First-principles data

Calculations on magnesium metasilicate (MgSiO3) [C2/m, no. 12] (+1.5% biaxial strain in the (001) plane) with GGA-PBEsol yield a volume per atom of 10 Å³ per atom. When unstrained MgSiO3 (Pbca) is measured, the volume is 10.42 Å³/atom (diffraction). With AM05, we obtain for rutile tungsten dioxide a volume per atom of 11 Å³ per atom. Experimentally, WO2 (P21/c) has a volume of 11.09 Å³/atom (diffraction). Calculations on tin carbide (SnC) [I-4m2, no. 119] with GGA-PBEsol yield a volume per atom of 16 Å³ per atom. With r²SCAN, we obtain for Zr2TaMoSi4 [Pmm2, no. 25] a volume per atom of 17 Å³ per atom. With PET-OMat-S (machine-learned potential), we obtain for CaCu5 [P6/mmm, no. 191] (-0.5% biaxial strain in the (11-20) plane) a volume per atom of 15 Å³ per atom. With r²SCAN, we obtain for Ba3P [P63/mcm, no. 193] a volume per atom of 59 Å³ per atom. Calculations on NaLiTiCoO4 [Cm, no. 8] with SevenNet-l3i5 (machine-learned potential) yield a volume per atom of 10 Å³ per atom. Calculations on Ca4Ga2Mn2O11 [P4/mmm, no. 123] with PET-OMat-S (machine-learned potential) (remark: not the ground state) yield a volume per atom of 12 Å³ per atom. Calculations on SnGe [P3m1, no. 156] with GFN1-xTB (tight binding) yield a volume per atom of 28 Å³ per atom. With r²SCAN, we obtain for CsLiNb2O6 [P4/mmm, no. 123] a volume per atom of 13 Å³ per atom. With PBE+D3(BJ), we obtain for monoclinic NbTe2 [C2/m] (at 3 GPa) a volume per atom of 24 Å³ per atom. As measured, NbTe2 (C2/m) at ambient pressure has a volume of 26.20 Å³/atom (diffraction). With DFT-LDA, we obtain for LaYO3 [P3m1] a volume per atom of 14 Å³ per atom. With DFT-LDA, we obtain for SnHgSeTe [Pm, no. 6] a volume per atom of 27 Å³ per atom. With MACE-MPA-0 (machine-learned potential), we obtain for Ga2PAs [Cm, no. 8] a volume per atom of 22 Å³ per atom. With GGA-PBE, we obtain for Cd5Hg2SeTe6 [Imm2, no. 44] (+3% biaxial strain in the (001) plane) a volume per atom of 36 Å³ per atom. Calculations on Li3AlGa2S3Se3 [Cm, no. 8] with r2SCAN+D3(BJ) yield a volume per atom of 17 Å³ per atom. With PET-MAD-S 1.6+D3(BJ) (machine-learned potential), we obtain for NaLiTaNbO6 [R3, no. 146] (+2.4% biaxial strain in the (0001) plane) a volume per atom of 12 Å³ per atom. Calculations on rock-salt erbium monosulfide with r²SCAN (remark: not the ground state) yield a volume per atom of 21 Å³ per atom. As measured, ErS (Fm-3m) has a volume of 20.15 Å³/atom (diffraction). Calculations on Ge2TiSbTe5 [P3m1, no. 156] (-1% uniaxial strain along [11-20]) with rev-vdW-DF2 yield a volume per atom of 28 Å³ per atom. Calculations on InAl2Sb3 [P3m1, no. 156] (at 3 GPa) with MACE-MPA-0+D3(BJ) (machine-learned potential) yield a volume per atom of 29 Å³ per atom. Calculations on FeBi [Cmcm, no. 63] with rev-vdW-DF2 (remark: not the ground state) yield a volume per atom of 20 Å³ per atom. Calculations on BeCd3Hg3S7 [R3m, no. 160] with GGA-PBE yield a volume per atom of 25 Å³ per atom. Calculations on LiBiV4O12 [P-1, no. 2] (at 5 GPa) with GGA-PBEsol yield a volume per atom of 11 Å³ per atom. With SCAN, we obtain for wurtzite magnesium telluride a volume per atom of 34 Å³ per atom. In experiments on it, the volume is 33.00 Å³/atom (diffraction). Calculations on MnFePt6 [P4/mmm, no. 123] (+2% biaxial strain in the (001) plane) with PET-OMat-S (machine-learned potential) yield a volume per atom of 15 Å³ per atom. With r²SCAN, we obtain for cesium hafnium iodide (Cs2HfI6) [Fm-3m, no. 225] a volume per atom of 46 Å³ per atom. When it is measured, the volume is 43.46 Å³/atom (diffraction). With SevenNet-l3i5+D3(BJ) (machine-learned potential), we obtain for hexagonal cadmium telluride [P63mc, no. 186] (+0.8% biaxial strain in the (0001) plane) a volume per atom of 35 Å³ per atom. When unstrained CdTe (F-43m) is measured, the volume is 34.01 Å³/atom (diffraction). With GGA-PBE, we obtain for GaSiTaO6 [P42nm, no. 102] (at 7.5 GPa) a volume per atom of 10 Å³ per atom. Calculations on PbHgSSe [Pmm2, no. 25] (at 4.5 GPa) with PET-OMat-S (machine-learned potential) yield a volume per atom of 24 Å³ per atom. With PET-OMat-S (machine-learned potential), we obtain for Mg3CdN2I2 [Cmm2] (+1.6% uniaxial strain along [010]) a volume per atom of 23 Å³ per atom. Calculations on GeHfO4 [P-3m1, no. 164] (P3m1 order with 38% unlike pairs) with r2SCAN+rVV10 yield a volume per atom of 25 Å³ per atom. When GeHfO4 (I41/a) is measured, the volume is 10.34 Å³/atom (diffraction). Calculations on In3GaS6 [R3, no. 146] with revTPSS yield a volume per atom of 21 Å³ per atom.